First-principles data

formula; space group; system; experiment; functional; remark; calculated band gap [eV]
Nb2Ru; I4/mmm, #139; -; -; HSEsol; -; 0.00
Hf2NbN2; R-3m; -; -; r2SCAN+rVV10; -; 0.00
Rb4ZnSb2; R-3m; -; -; B1WC; -; 1.59
BSe; R-3m, #166; -; -; evGW0@PBEsol; -; 3.03
Na2TlPO4; I-42m, #121; -; -; DD-r2SCANH; -; 6.09
ferroelectric LiNbO3; R3c; +3.6% shear strain between [0001] and [1-100]; unstrained LiNbO3 (R3c): band gap = 3.76 eV (powder, diffuse reflectance); hybrid DFT (HSE06); -; 4.98
Ti2GeSSe5; P3m1, #156; -; -; DFT (r2SCAN); -; 0.00
MgNiPdAl; I4/mmm, #139; -; -; DFT (PBEsol); -; 0.00
GeIBr2; C2/m, #12; pressure: 8 GPa; -; HSE06+D3; -; 2.63
Ti2ZnAl3; P63/mmc, #194; at the lattice parameters of Sc2ZnAl3; -; hybrid DFT (HSE06); -; 0.00
HfVW2; F-43m; -; -; SOGGA; -; 0.00
CdBi2Te2Se2; C2, #5; at the lattice parameters of CdIn2Te2Se2; -; hybrid DFT (HSE06); -; 0.75
GaAl4P5; Imm2, #44; -; -; DD-r2SCANH; -; 2.51
Rb2CdGeSe4; I-42m, #121; -; -; B1WC; -; 2.86
Ge2SiC; Pmm2, #25; -; -; WC; -; 0.00
MnO; Cmc21, #36; -; MnO (manganosite, Fm-3m): band gap = 3.6 eV; DFT (LDA); doubtful: the gap is so narrow that the bands may be crossed or inverted; 0.03